Simulation summary

Compound	Space group	Case	experimental value	Theory	Volume [Å³ per atom]
Al₃GaP₃As	Pm	-	-	r2SCAN+SOC	21
BaNi2Al2	C2/m	-	-	optB86b-vdW	20
L21 TiCo₂Mn	-	-	-	PBEsol	12
Zn₂Be₃SeTe₄	R3m	under uniaxial strain of -1.5% in the [112̄0] direction	-	r2SCAN	24
V₃NbNi₄	I4/mmm	-	-	SevenNet-0 (machine-learned potential)	13
In₂YKI₃Cl₃	P1	-	-	PBEsol	36
ScAl2CNO	R-3m	-3% uniaxial strain along [11-20]	-	r2SCAN	11
Sc₂SiSe	R3̄m	-	-	r2SCAN	21
GaScTe₃	Cmc2₁	-	-	HSE06+D3(BJ)	29
TlMgF₃	Pm3̄m	at a pressure of 8 GPa	-	PBEsol	12
AlGa₂As₃	P3̄m1	-	-	PBEsol	18
Ti4NbCo3	P4/mmm	-	-	PET-OMat-S (machine-learned potential)	14
Ge₅SSeTe₃	Cm	-1% isotropic strain within the (001) plane	-	HSE06	25
Pd₃Zr	I4/mmm	-	Pd3Zr (P63/mmc): volume 15.74 Å³/atom (diffraction)	EAM (force field)	17
PdGa₆La	P4/mmm	-	-	r2SCAN+SOC	19
InGa3P3As	R3m	-	-	MACE-MPA-0 (machine-learned potential)	23
MnPtBr6	R-3	-	-	HSE06	27
FeNbTi	Imma	-	-	HISS	15
InGa3AsBi3	Amm2	+0.5% biaxial strain in the (001) plane	-	MACE-MPA-0+D3(BJ) (machine-learned potential)	31
SiCl₄	I4̄2m	-	-	r2SCAN+D3(BJ)	28
SnCuSr	P6₃/mmc	-	-	HSE03	28
MgAg2SnSSe3	Cm	-	-	PBEsol	26
Pb2ZrHfO6	R3m	-	-	SevenNet-0 (machine-learned potential)	15
Te₂O₃F₂	P1̄	-	-	HSE06+D3(BJ)	14
Ni₅Co	P4/mmm	under uniaxial strain of -1.6% in the [110] direction	-	r2SCAN	11
ZnMg₃Hg₂S₆	Cm	-	-	HSE06	23
AlLi₂	Cmcm	-	-	HSE06	16
MgSr₅S₆	C2/m	under uniaxial strain of -1.2% in the [010] direction	-	r2SCAN	26
CaNi4GeP2	P4/mmm	-	-	HSE06	14
Ag₂SrSiS₄	I222	-	-	r2SCAN0	22
CoCaGeSi₂	I4mm	-	-	r2SCAN	16
PtBa₂Si	R3m	-	-	OFR2	36